At the rev-vdW-DF2 level, the hafnium zirconium sulfide Hf<sub>3</sub>ZrS<sub>8</sub> [#12] (+1% strain applied along the [001] axis) shows a hole mass (harmonic mean over directions) of 0.651 m_e, an energy relative to the unstrained cell of 0.958 meV/atom and a uniaxial stress, positive in tension of 1.415 GPa.
According to PBE, the mercury zinc telluride Hg<sub>2</sub>ZnTe<sub>3</sub> [#5] (under biaxial strain of +2% in the (001) plane) (remark: doubtful) has a hole mass (harmonic mean over directions) of 0.535 m_e.
According to PBE, BaSrTi<sub>2</sub>O<sub>6</sub> (BST50) [#8] (under biaxial strain of +4.5% in the (001) plane) has a calculated smallest direct gap of 2.979 eV. In the lab, BaSrTi2O6 (alloy, Pm-3m) shows a smallest direct gap of 3.96 eV (film, optical transmittance).
According to PBEsol, Ge<sub>3</sub>Si [#166] has a lattice constant a of 3.965 Å, a lattice constant c of 38.82 Å, a density of 4.636 g/cm³, a mean distance to the nearest neighbour of 2.420 Å, a shortest distance from Ge to its first shell of neighbours of 2.404 Å and a longest distance from Ge to its first shell of neighbours of 2.449 Å.
At the PBE level, C<sub>2</sub>Si [#44] shows a volume of 8.9 Å³ per atom.
According to PBEsol, the hafnium zirconium titanium oxide HfZr<sub>2</sub>TiO<sub>8</sub> [#3] (at 3 GPa) has a volume of 13.2 Å³ per atom.
At the LDA level, HfTi2VO8 [Pm] (+1.6% uniaxial strain along [100]) shows a calculated band gap of 0.00 eV.
According to SevenNet-0 (machine-learned potential), CsW2O6 [Fd-3m] has a volume of 16.1 Å³ per atom.
At the PBEsol level, C<sub>4</sub>Si<sub>3</sub>Sn [#156] shows a static dielectric constant of 11.4.
At the PET-OMat-S (machine-learned potential) level, RuNi intermetallic [#123] (+3% strain along the [100] axis, no transverse cell relaxation) shows a lowest optical phonon at the zone centre (negative if imaginary) of 167.7 cm⁻¹.
According to PET-OMAD-S (machine-learned potential), the niobium bismuth antimonide Nb<sub>6</sub>BiSb [#200] has a formation energy of -0.18 eV per atom.
According to r2SCAN, the zirconium nitride Zr<sub>2</sub>N [#136] (+1.2% strain applied along the [001] axis) has a mean transverse strain of -0.270 %.